Calculated properties

| Crystal | Space group | System | Method | Result | expt. |
|---|---|---|---|---|---|
| filled skutterudite Fe4UP12 | - | - | r2SCAN | compression modulus 171 GPa | - |
| monoclinic TaSbO4 | C2/c | - | r2SCAN | calculated direct gap E_g^dir 2.85 eV | TaSbO4 (Pna21): band gap = 3.7 eV (powder, diffuse reflectance) |
| orthorhombic Co2SeO3F2 | Pnma | - | r2SCAN+U | ρ_calc 4.82 g cm⁻³; decomposition energy (negative if stable) -35 meV per atom | - |
| orthorhombic Mn11Ge8 | Pnma | (100) slab, slab: large | learned potential, on a structure that it relaxed and DFT didn't | machine-learning force field (MLFF) adsorption energy ΔE_ads of O at a geometry relaxed only with the MLFF -0.72 eV | - |